Task: estimate the SevenNet-l3i5 (machine-learned potential) result for hcp Li (P6₃/mmc).
Answer: V/N 20.1 Å³ per atom
Experiment gives it a volume of 21.34 Å³/atom (78 K, diffraction).

Task: estimate the PBEsol result for Zn₂SiO₄ phase II (uniaxial [001] strain of -2%).
Answer: V/N 11.3 Å³ per atom
Experiment gives unstrained Zn2SiO4 (R-3) a volume of 12.46 Å³/atom (diffraction).

Q: What does PBEsol give for Ga₂CuPt₄La (C2/m) ((001) plane strained biaxially by -0.75%) (remark: doubtful: it relaxed to a cell whose proportions differ from the given one's by over 8%)?
A: The V/N is 16.9 Å³ per atom.

Q: What does HSE06 give for ordered Mg₀.₅Zn₀.₅Ge₀.₅Si₀.₅As₂ (I4̄) (uniaxial [110] strain of -1.2%)?
A: The V/N is 23.0 Å³ per atom.

Task: estimate the PBEsol result for GdBaO₆I (P312).
Answer: V/N 16.8 Å³ per atom

Task: estimate the PET-OMat-S (machine-learned potential) result for ordered In₀.₂₅Al₀.₇₅As₀.₁₂₅P₀.₁₂₅Sb₀.₇₅ (Cm) ((001) plane strained biaxially by -3%).
Answer: V/N 28.2 Å³ per atom

Task: estimate the PBEsol result for CoTiSr₄O₈ (Cmmm) (at 4 GPa).
Answer: V/N 12.4 Å³ per atom

Task: estimate the rVV10 result for C₈H₆N₂O₂S₄ (P1̄) (at 0.5 GPa) (remark: doubtful: the cell isn't fully relaxed).
Answer: V/N 11.8 Å³ per atom
Measurements on C8H6N2O2S4 (P-1) at ambient pressure find a volume of 12.81 Å³/atom (298 K, diffraction).

Task: estimate the PET-MAD-S 1.6 (machine-learned potential) result for NbCs₃O₂S₂ (Imm2) (remark: doubtful: it relaxed to a cell whose proportions differ from the given one's by over 8%).
Answer: V/N 33.6 Å³ per atom

Q: What does r2SCAN give for Ni₃Mg₂O₈ (C2/m)?
A: The V/N is 9.6 Å³ per atom.

Q: What does MACE-MPA-0 (machine-learned potential) give for Zr₃Se (Cmcm)?
A: The V/N is 20.7 Å³ per atom.

Q: What does SevenNet-0 (machine-learned potential) give for TaW2Sn (Ama2)?
A: The V/N is 17.5 Å³ per atom.

Task: estimate the rev-vdW-DF2 result for P₂S₃O₂ (C2/c).
Answer: V/N 18.4 Å³ per atom

Q: What does BLYP+D3(BJ) give for Mg2SnS4 (I-42m)?
A: The V/N is 23.9 Å³ per atom.

Task: estimate the PBEsol result for K2CaMn2Te4 (Cm).
Answer: V/N 31.4 Å³ per atom

Task: estimate the PET-OMat-S (machine-learned potential) result for ordered Sr₀.₇₅Ca₀.₂₅Ag₂ (C2).
Answer: V/N 25.7 Å³ per atom

Task: estimate the r2SCAN+D3(BJ) result for C₃H₁₂GaN (R3m).
Answer: V/N 9.0 Å³ per atom
In the lab, C3H12GaN (R3m) shows a volume of 9.78 Å³/atom (150 K, diffraction).

Task: estimate the PET-OMat-S (machine-learned potential) result for Zn₂Nb (I4/mmm).
Answer: V/N 15.7 Å³ per atom
Measurements on Zn2Nb (P63/mmc) find a volume of 15.02 Å³/atom (diffraction).

Task: estimate the PBEsol result for Y4Sb3S (Pmm2).
Answer: V/N 27.5 Å³ per atom

Q: What does PBEsol give for AgNi₄Se₈ (F4̄3m) (uniaxial [111] strain of +1.6%)?
A: The V/N is 19.7 Å³ per atom.

Q: What does PBEsol give for GaAl₃N₃P (P1)?
A: The V/N is 12.7 Å³ per atom.

Task: estimate the LDA result for SnMn₄Sb₃ (P6̄m2) (ferromagnetic alignment).
Answer: V/N 17.7 Å³ per atom

Task: estimate the HISS result for ordered Sr₀.₂₅Ca₀.₇₅Mg (P4/mmm).
Answer: V/N 33.5 Å³ per atom

Q: What does EAM (force field) give for D019 WCo3 (P63/mmc) (-0.8% biaxial strain in the (10-10) plane)?
A: The V/N is 12.4 Å³ per atom.
Experiment gives unstrained WCo3 (P63/mmc) a volume of 11.69 Å³/atom (diffraction).